Simulation summary

DFT (PBE) run on NbMo5 intermetallic in #65, (010) surface plane, thickness t = 6.7 Å finished: theoretical band gap = 0.00 eV
hybrid DFT (HSE06) run on B2C2Pb in #140 finished: theoretical band gap = 0.00 eV
DFT (PBE) run on β-N4Si3, (0001) surface plane, thickness t = 7.3 Å finished: electron affinity χ = 3.91 eV; vs measured: N4Si3 (amorphous): electron affinity 2.1 eV
DFT (PBE) run on AsIn3PSb in #44 finished: cell volume per atom = 30.7 Å³ per atom
DFT (PBEsol) run on indium yttrium aluminum nitride (InY2AlN4) in #156, (11-20) surface plane, thickness t = 3.6 Å finished: nearest-neighbor distance averaged over all atoms = 1.990 Å, vertical distance between the film's topmost and bottommost nuclei = 2.106 Å, minimum nearest-neighbour distance = 1.812 Å
DFT (PBEsol) run on cobalt palladium silicide (Co3PdSi4) in #146 finished: unit cell dimension a = 6.324 Å, lattice constant c = 7.874 Å, crystal density = 7.224 g/cm3, nearest-neighbor distance averaged over all atoms = 2.331 Å, average distance d_avg from Pd to the 13 nearest atoms = 2.596 Å
PET-OMat-S (machine-learned potential) run on Cd3S2Se in P3m1 finished: cell volume per atom = 27.4 Å³ per atom
DFT (PBEsol) run on indium antimonide (InSb) in #205 finished: cell volume per atom = 31.2 Å³ per atom; vs measured: InSb (F-43m): volume 33.98 Å³/atom (diffraction)